First-principles data

BEEF-vdW gives sursassite Mn2Al3Si3O11(OH)3 a formation energy of -2.34 eV per atom.

r2SCAN gives chalcopyrite copper gallium telluride a c44 of 37.3 GPa and a c66 of 37.9 GPa.

rev-vdW-DF2 gives spinel Er2CdS4 a formation energy of -1.75 eV per atom.

r²SCANh, Reuss's bound, as under hydrostatic pressure gives α-PbAlO(BO3) a compression modulus of 81 GPa.

LAK gives perovskite KCuF3 (I4/mcm) (remark: without LO-TO splitting) a highest-frequency Γ mode without LO–TO splitting of 517 cm-1.

In the lab, CuInS2 (I-42d) shows a = 5.52, c = 11.06 Å (chalcopyrite). LDA predicts that chalcopyrite copper indium sulfide (I-42d, tetragonal) has a unit-cell parameter a of 5.427 Å and a c lattice constant of 10.927 Å.

RPBE predicts that lorandite (TlAsS2) (remark: it relaxed far from the starting structure) has a formation energy of -0.28 eV per atom.

Measurements on TiNi3 (P63/mmc) find a formation enthalpy of -169 kJ/mol (by direct synthesis calorimetry). revPBE gives eta-TiNi3 (P63/mmc) a formation energy of -0.47 eV per atom.